Simulation summary

Crystal, Space group, Case, Functional, V/N [A^3/atom], measured
MnFeSi5, Cmmm, -, r²SCAN, 13.1, -
Ta2O6(NO), P4mm, -, r²SCAN+rVV10, 12.4, -
PdHf2O5, P21/c, -, r²SCAN, 11.9, -
V2W2O9, R-3c, -, r²SCAN, 10.7, -
HfO(CO3), P-62m, -, r²SCAN+rVV10, 13.7, -
Hf2Sn4Nb2O13, C2, -, r²SCAN, 14.5, -
TiO(CO3), Pbca, -, r²SCAN+rVV10, 10.2, -
Mn4Ni3PdCu8, P4/mmm, -, r²SCAN, 12.1, -
Ag4P3, C2/m, nonmagnetic calculation, r²SCAN+rVV10, 18.1, -
In2AlN2, P21, -, r²SCAN, 15.6, -
Sr3WCr2MnCu2, P-3m1, nonmagnetic calculation, r²SCAN, 24.9, -
Ba2In2O5, I422, -, r²SCANh, 16.9, Ba2In2O5 (Ima2): volume = 16.97 Å³/atom (diffraction)
cubic Laves phase ZrCo2, -, -, r²SCAN, 13.9, volume = 13.89 Å³/atom (diffraction)
RhAu3Sb2, P21/c, -, r²SCAN+rVV10, 19.8, -
RuNF2, C2/c, -, r²SCAN+rVV10, 11.4, -
Pt2Zn3Sn2, P63/mmc, nonmagnetic calculation, r²SCAN, 18.1, -
Li2YbGeS4, I-42m, -, r²SCAN+rVV10, 19.2, -
CuCo3O4, Cmcm, -, r²SCAN+U, 9.8, -
Ag2IrGa, P21/m, nonmagnetic calculation, r²SCAN, 15.9, -
Cs4NaPbNS3, P1, -, HSE, 37.0, -
Sc2ZrTe5, P1, no spin, r²SCAN+rVV10, 30.7, -
LaNdAl2O6, I-42m, -, r²SCAN, 10.8, -
Sc3MoN5, C2/m, -, r²SCAN, 11.4, -
Cu2MnTe2, P-3m1, -, r²SCAN, 21.3, -
CaYTiNbO6, Cc, -, r²SCAN, 11.8, -
K3Ni3Ta3SiO17, P3m1, -, r²SCAN, 10.7, -
Fe3SnSi, P4/nmm, -, r²SCAN, 14.4, -
TaC2O6, P-4, -, r²SCAN+rVV10, 13.0, -
BeIn2Al6SiN10, P1, -, HSE, 10.8, -
NbCrMnAl5, I4mm, -, r²SCAN, 14.7, -
ScAlTiO5, P21/c, -, r²SCAN, 10.3, -
Cr2Si, Pmmn, -, r²SCAN, 12.3, -